DFT results

According to HSE06 hybrid DFT, Cs5CuNi2Al2O10 (space group P1) (remark: the magnetic order is undecided) has a net spin moment of 0.00 μB/atom. At the r2SCAN meta-GGA level, BN (space group P63mc) (temperature: 300, grain: 20) shows a lattice thermal conductivity along the most conductive direction at room temperature (BTE, r2SCAN) of 133.71 W m-1 K-1, a Tr(κL)/3 of the isotopically pure material at room temperature (BTE, r2SCAN functional) of 77.03 W m-1 K-1, a four-phonon scattering fraction for heat-carrying modes at room temperature from the Boltzmann transport equation with r2SCAN of 7.3 %, a phonon mean free path at which the normalized cumulative κL reaches 0.5 (BTE with r2SCAN, T = 300 K) of 309.7 nm, a r2SCAN phonon thermal conductivity in the a direction at room temperature from Boltzmann transport theory of 41.98 W m-1 K-1 and a b-axis κl at room temperature obtained by solving the BTE with the r²SCAN functional of 41.98 W m-1 K-1. In the lab, BN (hexagonal, P63/mmc) shows a thermal conductivity of 400 W/(m K) (in the basal plane). At the r2SCAN meta-GGA level, hexagonal Ba3VTe5 (space group #193) (remark: the magnetic order is undecided) shows a maximum local magnetic moment of 2.28 μB, a magnetic polarization J of 0.09 T, a magnitude of the spin polarisation of the Fermi-level density of states of 56 % and an E(lowest non-FM order) − E(FM) of 2 meV per magnetic atom. At the r2SCAN+U, with HSE06's ε∞ level, orthorhombic GdTiMoO6 (space group #33) shows a highest optical phonon frequency for q → 0 including the nonanalytic term of 841 cm^-1 and a maximum principal refractive index n_max of 2.39. At the r2SCAN+rVV10 level, monoclinic ZnTeSeO5 (space group #9) shows a net spin moment of 0.00 μB/atom. According to HSE06+D3, orthorhombic Pd3P4S2 (space group #61) has a theoretical minimum direct energy gap of 1.63 eV, a density ρ of 5.56 g cm⁻³ and a signed distance to the hull of all other phases (positive above) of 11 meV atom⁻¹. At the r2SCANh level, tausonite (strontium titanium oxide) shows a theoretical minimum direct energy gap of 3.47 eV, a theoretical band gap with SOC of 3.09 eV, a density ρ of 5.15 g cm⁻³ and a signed distance to the hull of all other phases (positive above) of -48 meV atom⁻¹. Experimentally, it has a smallest direct gap of 3.75 eV (cubic perovskite, Γ-Γ), a band gap of 3.2 eV (powder, photoelectrochemical photocurrent spectrum) and a density of 5.12 g/cm³ (293 K). According to HSE06 hybrid DFT, rhombohedral Cu3Ag3Sn4Si6P12 (space group #160) has a theoretical band gap of 0.50 eV. According to r2SCAN+rVV10, triclinic ordered Mg0.375Cd0.625Sb (space group #1) has a shear modulus μ of 21 GPa and a tensile modulus of 55 GPa. According to HSE06 hybrid DFT, tetragonal ordered In1.2Ga0.8Te5 (space group #83) has a theoretical minimum direct energy gap of 1.51 eV and a theoretical band gap with SOC of 1.40 eV. According to r2SCAN meta-GGA, the (111) surface of AgGe2P3 (space group Cmc21) (remark: perhaps lowered by a distortion) has an E_surf of 0.60 J m⁻². According to r2SCAN meta-GGA, tetragonal CaLaInO2 (space group #107) has a net spin moment of 0.00 μB/atom. At the r2SCAN meta-GGA level, cubic ThCoBi (space group #216) shows a shear modulus μ of 49 GPa and a tensile modulus of 128 GPa. According to HSE06 hybrid DFT, triclinic CaCu2SnGeTe4 (space group #1) has a theoretical minimum direct energy gap of 0.48 eV. According to r2SCAN meta-GGA, trigonal Cu2AsPS2 (space group #144) has an atomic volume of 18.1 Å^3/atom. According to evGW0, PbSe4 (space group P212121) has a theoretical band gap of 1.78 eV.